optB86b-vdW run on bismuth(III) telluride [C2/m] finished: average volume per atom = 33.9 Å^3/atom; vs observed: Bi2Te3 (R-3m): volume 33.95 Å³/atom (diffraction)
r2SCAN run on Al2TiO5 [Pnma] finished: average volume per atom = 9.7 Å^3/atom
r2SCAN+U run on scandium chromite [R3c] finished: average volume per atom = 10.6 Å^3/atom
r2SCAN run on CaNdYBeO5 [Pna21] finished: average volume per atom = 11.6 Å^3/atom
r2SCAN+rVV10 run on zinc chromate(VI) [Cmcm] finished: average volume per atom = 11.7 Å^3/atom
r2SCAN run on Hf3N2 [P-3m1], no spin finished: average volume per atom = 13.8 Å^3/atom
r2SCAN run on Sr3SiO5 [P4/ncc] finished: average volume per atom = 14.5 Å^3/atom; vs observed: volume 14.45 Å³/atom (diffraction)
r2SCAN run on fluorite-type SrCl2 [Fm-3m] finished: average volume per atom = 28.5 Å^3/atom; vs observed: volume 28.23 Å³/atom (diffraction)
r2SCAN+U run on Li2Cu2MgSi4O12 [P-1] finished: average volume per atom = 10.2 Å^3/atom
r2SCAN run on ScHfNb2C4 [R3m] finished: average volume per atom = 11.8 Å^3/atom
r2SCAN run on Ca8Ga8O19 [Cm] finished: average volume per atom = 12.3 Å^3/atom
HSE06 run on wurtzite CdS [P63mc] finished: average volume per atom = 25.5 Å^3/atom; vs observed: volume 25.12 Å³/atom (diffraction)
r2SCAN+rVV10 run on Hg2CdTe2S [I-4m2] finished: average volume per atom = 31.4 Å^3/atom
r2SCAN+rVV10 run on La4Ti3O12 [R-3] finished: average volume per atom = 12.2 Å^3/atom; vs observed: volume 12.33 Å³/atom (diffraction)
r2SCAN+rVV10 run on YPb3 [Pm-3m] finished: average volume per atom = 28.1 Å^3/atom; vs observed: volume 27.89 Å³/atom (diffraction)
r2SCAN run on NbCuSi [P4/nmm] finished: average volume per atom = 13.9 Å^3/atom
r2SCAN run on olivine-type Mg2SiSe4 finished: average volume per atom = 23.4 Å^3/atom
r2SCAN run on Fe5Pt3 [P4/mmm] finished: average volume per atom = 13.5 Å^3/atom
HSE06 run on LiNb2O5 [P1] finished: average volume per atom = 11.4 Å^3/atom
r2SCAN+rVV10 run on BaAg2GeS4 [I-42m] finished: average volume per atom = 23.2 Å^3/atom; vs observed: volume 23.36 Å³/atom (diffraction)
r2SCAN run on CaPt [Pm-3m] finished: average volume per atom = 20.7 Å^3/atom
r2SCAN run on lanthanum oxide bromide [P4/nmm] finished: average volume per atom = 21.9 Å^3/atom; vs observed: volume 21.07 Å³/atom (diffraction)
r2SCAN run on Hf6C [P-3m1] finished: average volume per atom = 19.8 Å^3/atom
r2SCAN run on ScMg3Pt4 [Pmma] finished: average volume per atom = 16.1 Å^3/atom
r2SCAN run on CaLaPt2 [Amm2] finished: average volume per atom = 24.0 Å^3/atom
HSE06 run on YInTe2 [R-3m] finished: average volume per atom = 34.2 Å^3/atom
r2SCAN run on gallium monosulfide [R3m] finished: average volume per atom = 22.6 Å^3/atom; vs observed: GaS (P63/mmc): volume 21.57 Å³/atom (diffraction)
r2SCAN run on zirconium dodecaboride [Fm-3m] finished: average volume per atom = 7.8 Å^3/atom; vs observed: volume 7.81 Å³/atom (140 K, diffraction)
r2SCAN+rVV10 run on BaTeS3 [Pnma] finished: average volume per atom = 28.2 Å^3/atom
r2SCAN+U run on perovskite YTiO3 finished: average volume per atom = 11.6 Å^3/atom; vs observed: volume 11.47 Å³/atom (127 K, diffraction)
HSE06 run on zircon-type tantalum orthoborate finished: average volume per atom = 8.8 Å^3/atom; vs observed: volume 8.82 Å³/atom (diffraction)
r2SCAN run on lithium trisilicate [Pbcm] finished: average volume per atom = 11.9 Å^3/atom; vs observed: volume 11.95 Å³/atom (298 K, diffraction)